Calculated properties

- TbSnO3Cl (C2/m): HSE06 volume per atom 16.4 Å³ per atom
- GaTa₃C₂ (P6₃/mmc): r²SCAN density 13.44 g/cc, energy above the lowest-energy combination of other phases -7 meV atom⁻¹, cohesive energy (E_coh) 7.63 eV per atom, DOS(E_F) 0.08 per eV per atom
- Al₄CoLa (001) surface (Pmma), nonmagnetic calculation: r²SCAN specific surface energy 1.18 J m⁻²
- W₈HfLu₇O₃₂ (C2): HSE06 (remark: the magnetic order is undecided) site magnetic moment (max.) 0.55 μ_B, magnetization 0.10 T, FM stabilisation energy against the most favourable competing order -1 meV per magnetic atom
- HoAuS2 (P3m1): HSE06 (remark: 4f levels left out) computed minimum direct band gap 1.83 eV
- Zr3GaC (Cmcm): r²SCAN density 6.62 g/cc, energy above the lowest-energy combination of other phases -27 meV atom⁻¹, cohesive energy (E_coh) 6.28 eV per atom, DOS(E_F) 0.63 per eV per atom
- Bi₂K₄O₅ (P-1), gap: HSE06: the Bethe-Salpeter equation (on r2SCAN's bands) BSE binding energy of the lowest singlet exciton 1.117 eV, energy offset ΔE of the lowest optically bright exciton from the lowest singlet state 20 meV, splitting between the lowest singlet and the first non-dark singlet 20 meV, total oscillator strength density of the lowest-lying bright exciton 0.26 per nm³, oscillator strength f of the lowest-energy bright exciton, maximized over light polarization 0.8 per nm³, E(S_1) − E(T_1) 435.0 meV
- MoBe₇Cd₁₆O₂₄ (100) surface (Pm): r²SCAN (remark: perhaps lowered by a distortion) specific surface energy 0.74 J m⁻²
- Ti₂Ga₂O₇ (P2₁/c), scandium dopant on a titanium site: the study of a defect (r2SCAN, against HSE06's band edges) defect formation energy (DFE) with E_F at the center of the band gap, under defect-favoring growth conditions 0.88 eV
- LiNbO3-type FeScO3 (R3c): HSE06 magnetization M 0.00 μB/atom
- Cd₂TeSe (102) surface (I-42d): the study of adsorption in HSE06+D4 (starting from r2SCAN+rVV10's structures) adsorption energy ΔE_O calculated with HSE06+D4 2.32 eV, adsorption energy ΔE_S calculated with HSE06+D4 0.59 eV, ΔE_O* − ΔE_S* at the HSE06-D4 level 1.733 eV
- LaNi2PtB (Imma), (011) surface, no spin: r²SCAN specific surface energy 1.39 J m⁻²
- GaLuO₃ (P6₃cm): r2SCAN+rVV10 shear modulus 87 GPa, E 227 GPa
- AgTbTe₂ (P-42₁m): HSE06 (remark: 4f levels left out) computed minimum direct band gap 1.54 eV
- Be₁₆GeSi₁₅As₃₂ (I-4): r2SCANh ΔE_f -0.31 eV per atom
- Bi₃₂Ca₁₅GeO₆₄ (C2/m): r2SCAN+rVV10 density 7.37 g/cc, energy above the lowest-energy combination of other phases 55 meV atom⁻¹, cohesive energy (E_coh) 4.53 eV per atom
- In₅Pd₆Ba₃ (Pmmn): r²SCAN ΔE_f -0.61 eV per atom
- cubic CdSe (F-43m): DD-r2SCANH with spin-orbit coupling computed VBM–CBM gap 1.74 eV; vs experiment: band gap = 1.67 eV (zincblende)
- Zn4TeSe2S (I-4), (102) surface: HSE06, as a correction to r2SCAN+rVV10 HSE06 ionisation potential (IP) for the lowest-energy facet 6.12 eV, electron affinity χ calculated with HSE06 3.70 eV
- Ga₃LiAs₂Te₂ (100) surface (P-4m2): r2SCAN+rVV10 (remark: may be polar) specific surface energy 0.66 J m⁻²
- ScGe₃ (Cmcm): PBEsol magnetization M 0.00 μB/atom
- In₅Ge (Cmmm): r2SCAN+rVV10 volume per atom 24.9 Å³ per atom
- zinc-blende CdS (211) surface (F-43m): r²SCAN specific surface energy 0.63 J m⁻²
- InRh₇ (Fm-3m): r²SCAN transport spin polarization (negative if minority spins dominate) 0.00 %, minimum directional plasma frequency 7.20 eV, plasma frequency maximized over polarization directions 7.20 eV, ρ_0λ 5.3 10⁻¹⁶ Ω m², ρλ figure of merit along the optimum axis 5.3 10⁻¹⁶ Ω m², ρλ along the worst axis 5.3 10⁻¹⁶ Ω m²
- BiTeO₄ (Cc): r²SCAN high-frequency dielectric constant ε_∞ (r2SCAN) 5.27
- Mo₂C (P-31m), single antimony impurity atom: r²SCAN solution energy of Sb on the Mo site 3.73 eV, solution energy of Sb on the Mo site at saturation 3.73 eV, misfit volume of substitutional antimony on the molybdenum sublattice 5.5 Å³
- Ta8Rh (R-3), (0001) surface: r²SCAN E_vac − E_F 3.77 eV
- DyGa3 (R-3m): r²SCAN (remark: 4f moments left out) magnetization M 0.00 μB/atom
- MnInAlSe4 (I-4): r²SCAN ΔE_f -0.90 eV per atom
- HfSe2 (P-3m1): QSGW with the vertex E_g (QSGW with vertex corrections) 1.15 eV, vertex-corrected QSGW direct band gap 2.30 eV; vs experiment: band gap = 1.1 eV, smallest direct gap = 2.02 eV (1T, reflectivity)
- AgZr₂ (105) surface (I4/mmm): r2SCAN+rVV10 E_vac − E_F 3.84 eV
- ZnCu₂GeSe₂S₂ (Pmn2₁): r²SCAN shear modulus 34 GPa, E 87 GPa